Calculated properties

compound & space group & system & theory & remark & average volume per atom [Å3/atom] & lab value \\
\hline
AuV$_{5}$ & No. 65 & - & PBEsol & - & 13.5 & - \\
CuSiZn$_{2}$ & No. 25 & - & r²SCAN & - & 13.6 & - \\
B$_{2}$Cd & No. 191 & - & PBEsol & - & 10.8 & - \\
C$_{2}$GaHf$_{4}$Se & No. 187 & - & PET-OMAD-S (machine-learned potential) & - & 15.7 & - \\
Ba$_{5}$OSSb$_{2}$ & No. 123 & - & r²SCAN & - & 36.7 & - \\
BInNP & No. 160 & at 15 gigapascals & PET-OMAD-S (machine-learned potential) & - & 12.5 & - \\
ordered Sc$_{0.5}$Ga$_{0.25}$Al$_{0.25}$N & No. 123 & - & r²SCAN & - & 10.3 & - \\
Rb2MgI3Cl & Immm & - & LDA & - & 35.5 & - \\
Ca2MgSbAs & Cmc21 & - & r²SCAN & - & 27.2 & - \\
CsLi$_{2}$Sb & No. 38 & - & PBEsol & - & 31.9 & - \\
Cd$_{4}$O$_{3}$S & No. 121 & at 12 gigapascals & r²SCAN & - & 14.6 & - \\
MnSe$_{2}$Zn & No. 115 & - & LDA+U & - & 21.9 & - \\
FeGa$_{2}$ & No. 225 & - & r²SCAN & not the ground state; doubtful & 14.8 & - \\
GaAlNP & R3m & -0.5% biaxial strain in the (0001) plane & HSE06 & - & 15.3 & - \\
Ca$_{2}$Ga$_{3}$SiY$_{6}$ & No. 107 & - & HSE12+SOC & - & 27.7 & - \\
PtSe$_{2}$ & No. 227 & - & r²SCAN & - & 23.9 & PtSe2 (P-3m1): volume 20.18 Å³/atom (diffraction) \\
AlMnSn & No. 131 & - & r²SCAN & doubtful & 18.9 & - \\
MgNbPd6 & P4/mmm & - & LAK & - & 16.3 & - \\
ordered Zr$_{2}$NTe$_{0.5}$Se$_{0.5}$ & No. 187 & - & TPSS & - & 16.8 & - \\
Hg$_{2}$SnTe$_{4}$Zn & No. 160 & - & PET-OMat-S (machine-learned potential) & - & 37.2 & - \\
Mo$_{2}$Ta$_{2}$V & No. 166 & - & HSE06 & - & 15.9 & - \\
CdHg$_{2}$Te$_{3}$ & No. 36 & - & PBEsol & - & 34.4 & - \\
Al$_{2}$AsIn$_{4}$Sb$_{5}$ & No. 156 & +1% (0001) biaxial strain & PBEsol & - & 32.1 & - \\
IrSiY$_{2}$ & No. 38 & [001] axis strained uniaxially by +2% & PBEsol & - & 21.4 & - \\
B$_{2}$CuTi$_{2}$ & No. 65 & - & HSE06 & - & 10.7 & - \\
Zn4STe3 & Pmm2 & - & PBEsol & - & 25.5 & - \\
Ag$_{2}$Ca$_{3}$Cu & No. 65 & - & LDA & - & 22.0 & - \\
AuBi$_{3}$Co & No. 11 & - & PET-OMat-S (machine-learned potential) & - & 25.4 & - \\
GaNbO$_{4}$ & No. 12 & -0.75% (001) biaxial strain & r2SCAN+D3(BJ)-ATM & - & 12.3 & unstrained GaNbO4 (C2): volume 12.59 Å³/atom (diffraction) \\
GaS & No. 166 & - & PET-OMat-S+D3(BJ) (machine-learned potential) & - & 21.5 & GaS (P63/mmc): volume 21.57 Å³/atom (diffraction) \\
AgCScY$_{2}$ & No. 123 & - & r2SCAN+SOC & - & 21.7 & - \\
Al$_{3}$IrRh$_{2}$ & No. 123 & - & PBEsol & - & 13.2 & - \\